{"formula": "Au-Zn compound AuZn", "sg": "R-3m", "xc": "vdW-DF-cx", "volume per atom [Å^3/atom]": 15.5, "experiment": "AuZn (Pm-3m): volume 16.23 Å³/atom (diffraction)"}
{"formula": "ScB2N3", "sg": "C2/m", "xc": "DFT-LDA", "remark": "doubtful: the cells may differ in a second way, such as a distortion that only some of them made, so their differences needn't come from the stated change", "hole conductivity effective mass (directional harmonic mean) [m₀]": 1.997}
{"formula": "ordered Mg0.5Zn0.5O", "sg": "P3m1", "case": "+1.5% biaxial strain parallel to (0001)", "xc": "DFT (PBEsol)", "E_strain [meV/atom]": 2.987, "mean biaxial stress (tension positive) [GPa]": 2.687}
{"formula": "ordered Si0.5Sn0.5", "sg": "Pmma", "case": "-2.4% biaxial strain parallel to (001)", "xc": "DFT (PBEsol)", "remark": "without LO-TO splitting", "top zone-centre optical mode [cm⁻¹]": 434}